lithium cadmium oxide Li5Cd2O4 [P2/c]; a fit to the RPA's screening (on r2SCAN's bands); inverse screening radius 1.28 Å⁻¹
Lu3In3SiF22 [Fm-3m], compare: mixture; DFT-LDA; calculated Eg (LDA) 4.97 eV
SnNb2O6 [C2/c]; r2SCAN meta-GGA; calculated energy gap 1.9 eV; vs experiment: optical gap = 2.33 eV (roughly, with about 2.45 eV in most powders from a flux, at an unstated temperature, by diffuse reflectance)
CsSbO2 [C2/c]; the Bethe-Salpeter equation (on r2SCAN's bands); BSE-calculated electron–hole binding energy of the lowest-lying spin-singlet exciton 0.931 eV; energy offset ΔE of the lowest optically bright exciton from the lowest singlet state 494 meV; E(first non-dark singlet) − E(S1) 494 meV; first bright exciton's total oscillator strength 0.23 per nm³; oscillator strength f of the lowest-energy bright exciton, maximized over light polarization 0.7 per nm³; exciton singlet–triplet splitting 484.0 meV
HgBi2Po4 [R-3m]; optB86b-vdW; calculated energy gap 0.0 eV
Li-Pd-Sn compound LiPdSn [Cmcm]; a learned potential, at 300 K with vibrations, on a structure that the potential relaxed and DFT didn't; MLIP atomic volume at 300 K with phonon contributions 16.85 Å³/atom
cesium silver gold iodide Cs3AgAuI5 [Cc]; r2SCAN meta-GGA; calculated energy gap 2.5 eV
Ru-Pt-Be compound RuPtBe2 [Fm-3m]; DFT (PBEsol); electrical resistivity at 300 K 8 μΩ·cm